First-principles data

When FeNiGa2 in Fm-3m, #225 is calculated with DFT (r2SCAN), the formation energy is -0.18 eV/atom.

When Hf2Zr3P2Te4 in R-3m, #166 is calculated with r2SCAN+rVV10, the ρ is 7.79 g/cm³, the decomposition energy (negative if stable) is -6 meV per atom, the atomization energy per atom is 5.63 eV/atom and the DOS(EF) is 0.25 per eV per atom.

When K4Ni3Mn5O18 in P1, #1 is calculated with r2SCAN+U (remark: the magnetic order is undecided), the total magnetic moment per atom is 0.10 μB/atom.

When CaMn2O4 in P21/m, #11 is calculated with r2SCAN+U+rVV10, the maximum local moment m_max is 3.30 μB, the spontaneous magnetization is 0.00 T and the energy of the lowest non-ferromagnetic order relative to the ferromagnetic state is -59.9 meV per magnetic atom. When CaMn2O4 (orthorhombic, Pbcm) is measured, the ordered moment is 3.6 μB (for Mn, 4.2 K).

When NaSr2GdTe4 in I4/mmm, #139 is calculated with hybrid DFT (HSE06), the formation energy is -1.70 eV/atom.

When Pd4O3Cl2 in I-4m2, #119 is calculated with hybrid DFT (HSE06), the calculated band gap is 1.41 eV.

We ran hybrid DFT (HSE06) on Ba3LaSb3 in R3c, #161 and found that its calculated band gap is 1.07 eV.

We ran DFT (r2SCAN) on Fe2(OH)3Cl in P-1, #2 and found that its total magnetic moment per atom is 0.00 μB/atom.

When KInSn2 in I-42d is calculated with hybrid DFT (HSE06), the calculated band gap is 0.54 eV.

When LaAgAu in Pnma, #62 is calculated with DFT (r2SCAN), the ρ is 10.23 g/cm³, the decomposition energy (negative if stable) is 11 meV per atom, the atomization energy per atom is 4.03 eV/atom and the DOS(EF) is 0.80 per eV per atom.

We ran DFT-PBE on Na3VSe4 in I-43m, #217 and found that its formation energy is -0.90 eV/atom.

We ran hybrid DFT (HSE06) on KTl3CuCl5 in Amm2, #38 and found that its calculated band gap is 2.67 eV.

When GdAu4Zn2 in I4/mmm, #139 is calculated with DFT (r2SCAN), the maximum local moment m_max is 7.07 μB, the spontaneous magnetization is 0.66 T, the unsigned degree of spin polarisation at EF is 2 % and the energy of the lowest non-ferromagnetic order relative to the ferromagnetic state is 2 meV per magnetic atom.

We ran DFT (r2SCAN) on UO3 in C2221, #20 (no spin) and found that its formation energy is -3.17 eV/atom. In experiments on UO3 (phase not stated), the formation enthalpy is -1221 kJ/mol, or -3.164 eV/atom (298 K).

We ran DFT-PBE on LaCo2Ni3 in P6/mmm and found that its maximum local moment m_max is 1.43 μB, its spontaneous magnetization is 0.51 T, its unsigned degree of spin polarisation at EF is 79 % and its energy of the lowest non-ferromagnetic order relative to the ferromagnetic state is 43 meV per magnetic atom.

When Na2Ca2(CO3)3 in Amm2 is calculated with DFT-PBE, the formation energy is -2.08 eV/atom.

When Ta3Co3BeP2 in P-62m, #189 is calculated with DFT (r2SCAN), the ρ is 11.87 g/cm³, the decomposition energy (negative if stable) is 44 meV per atom, the atomization energy per atom is 5.99 eV/atom and the DOS(EF) is 0.23 per eV per atom.

We ran DFT (r2SCAN) on Li4MgSn2S7 in Cc and found that its ρ is 2.73 g/cm³, its decomposition energy (negative if stable) is -1 meV per atom and its atomization energy per atom is 3.66 eV/atom.

When Th3Bi4 in I-43d is calculated with r2SCAN+rVV10, the total magnetic moment per atom is 0.00 μB/atom.

We ran r2SCAN+U on α-PbO2-type MnF2 and found that its maximum local moment m_max is 4.23 μB and its energy of the lowest non-ferromagnetic order relative to the ferromagnetic state is -18.4 meV per magnetic atom. When MnF2 (rutile, P42/mnm) is measured, the ordered moment is 5 μB (for Mn).

We ran DFT-PBE on Y3Pt4Al4 in Immm and found that its G-modulus is 30.9 GPa and its Young's modulus is 85 GPa.

We ran DFT (r2SCAN) on LiHgInPb in Pmm2 and found that its formation energy is -0.14 eV/atom.

We ran hybrid DFT (HSE06) on double perovskite Ba2ScSbO6 and found that its calculated smallest valence-to-conduction band separation at the same k-point is 5.40 eV. As measured, it has a band gap of 4.2 eV (powder, diffuse reflectance).

When Sr3Mn2Cu2As4 in Immm, #71 is calculated with DFT (r2SCAN), the total magnetic moment per atom is 0.00 μB/atom.